monoclinic ordered In0.75Ga0.25Te in Pm, atomically thin sheet, 1 layer by PBEsol+D3(BJ) (remark: doubtful) => IP 5.4 eV
orthorhombic GeSi5 in Imm2 by r2SCAN => calculated widest band gap in the vicinity of the Fermi level 0.824 eV, calculated gap between the highest occupied and lowest unoccupied levels 0.824 eV
GaAlAsSb in P3m1, (11-20) surface, 6.3 Å film by HSE06 => calculated direct gap Eg,dir 1.494 eV
rhombohedral MgZnSn2O6 in R3 by mBJ => calculated band gap Eg 3.6 eV
InGaSbAs in P3m1, neutral In vacancy, 36-atom cell by PBE => mean radial shift ⟨Δr⟩ of the defect's first neighbours (negative if inward) -0.317 Å, maximum displacement of a host atom from its unrelaxed position 0.379 Å
InSb-I, (110) surface, 9.3 Å film by LDA => electron affinity (EA) 4.2 eV [experimental value: electron affinity = 4.59 eV (single crystal, (110) face, photoelectric threshold minus gap)]
VTiCN in R3m by PBEsol => V/N 9 Å3/atom
zinc-blende SnC in F-43m, substitutional boron impurity at the tin site (B_Sn), 25% B by HSEsol (remark: doubtful) => total magnetization of the cell 0.111 μB, max. atomic spin moment ms 0.017 μB
orthorhombic In2GaPAs2 in Imm2, substitutional zinc impurity at the indium site (Zn_In) (next to 4 As), 1 in 10 by MACE-MPA-0 (machine-learned potential) => substitution energy 0.0 eV
C, substitutional phosphorus atom (P_C) in a sheet, 1 in 32 by PBE => IP 4.4 eV
galena (PbS) in Fm-3m, (110) surface, 4.2 Å film by PBE => IP 4.8 eV [experimental value: PbS (Fm-3m): ionisation energy = 5 eV (photoemission threshold)]
monoclinic TaNbO5 in P21/m, neutral niobium self-interstitial (Nb_i), 28-atom cell, from the pure elements by MACE-MPA-0+D3(BJ) (machine-learned potential) => defect formation enthalpy ΔHf 1.2 eV
orthorhombic GaAl2P3 in Imm2 by PBE => heat of formation -0.6 eV/atom
MoSSe, substitutional chlorine impurity at the selenium site (Cl_Se) in a sheet, 25% Cl by r2SCAN => calculated widest band gap in the vicinity of the Fermi level 1.446 eV, calculated gap between the highest occupied and lowest unoccupied levels 0.000 eV
monoclinic MoSeTe in Cm, substitutional arsenic impurity at the tellurium site (As_Te) (site 4 of 4), 12.5% As by rev-vdW-DF2 => cell parameter a 27.42 Å, lattice parameter b 3.411 Å, lattice parameter c 5.895 Å, average distance from the dopant site to its 3 nearest neighbors 2.535 Å, atomic volume change ΔΩ/Ω0 -2.300 %
rhombohedral Sn2SiC in R3m by PBE => D(E) averaged from about 0.4 eV below to about 0.4 eV above EF 0.207 states/eV per atom
hexagonal ThRu3B2 in P6/mmm by rev-vdW-DF2 => D(E) averaged from about 0.4 eV below to about 0.4 eV above EF 0.689 states/eV per atom
Na3OCl in Pm-3m by PBEsol => static relative permittivity 17
Bi2Sb2As2Se2Te7, substitutional iodine impurity at the selenium site (I_Se) (6-fold site) in a sheet, 1 in 4 by PET-OMat-S (machine-learned potential) => substitution energy 0.1 eV
monoclinic Ga2AlAs3 in P21, neutral antisite aluminum on the arsenic sublattice (Al_As) (next to 1 Al and 3 Ga), 24-atom cell by LDA => calculated gap between the highest occupied and lowest unoccupied levels 0.000 eV
cubic Si7C in P-43m by LDA => D(E) averaged from about 0.4 eV below to about 0.4 eV above EF 0.082 states/eV per atom, enthalpy of mixing ΔH_mix with respect to pure Fd-3m carbon and Fd-3m silicon 178.4 meV per atom
orthorhombic ordered Cd0.5Hg0.5Te in Pmn21, (100) surface, 6.9 Å film by PBEsol => calculated direct gap Eg,dir 1.422 eV
orthorhombic GaAlAsP in I212121 by r²SCAN+D3(BJ)-ATM => bulk modulus B 84 GPa
hcp Tc in P63/mmc, (0001) surface, 17.6 Å film by PBE => D(E) averaged from about 0.2 eV below to about 0.2 eV above EF 0.852 states/eV per atom
tetragonal ordered Ge0.125Si0.875 in P-4m2, substitutional phosphorus impurity at the silicon site (P_Si) (site 4 of 4), under -3% of biaxial strain in the (001) plane, 1 in 28 by PBE => substitution energy 0.2 eV
HfO2 in P42/nmc, (100) surface, 3.6 Å film by r2SCAN => calculated direct gap Eg,dir 4.422 eV [experimental value: bulk HfO2 (monoclinic, P21/c): smallest direct gap = 5.61 eV (powder, 300 K, diffuse reflectance)]
monoclinic AuCuO4F2 in C2 by PBE+D3(BJ) => mean interlayer spacing ⟨d⟩ 3.729 Å
InGaAl2N4 in P-42m, neutral In vacancy, 32-atom cell by HSE06@PBE (remark: doubtful) => calculated widest band gap in the vicinity of the Fermi level 1.012 eV
cubic Na6O2BrCl in Fm-3m, substitutional sulfur impurity at the chlorine site (S_Cl), 1 in 4 by r2SCAN => cell parameter a 8.985 Å, average distance from the dopant site to its 12 nearest neighbors 3.064 Å, atomic volume change ΔΩ/Ω0 -0.220 %
rhombohedral MnZnPCl in R3m, atomically thin sheet, 3 layers by LDA (remark: not the ground state; doubtful: the k-mesh, or the interpolation on it, may be too coarse) => magnetization M 1.2 Bohr magnetons per atom
rhombohedral Sb2SeTe2 in R3m, atomically thin sheet, 1 layer by PET-OMat-S+D3(BJ) (machine-learned potential) => cleaving energy 0.4 J m-2
orthorhombic Ag2SnTe3 in Imm2 by PBEsol => D(E) averaged from about 0.2 eV below to about 0.2 eV above EF 0.154 states/eV per atom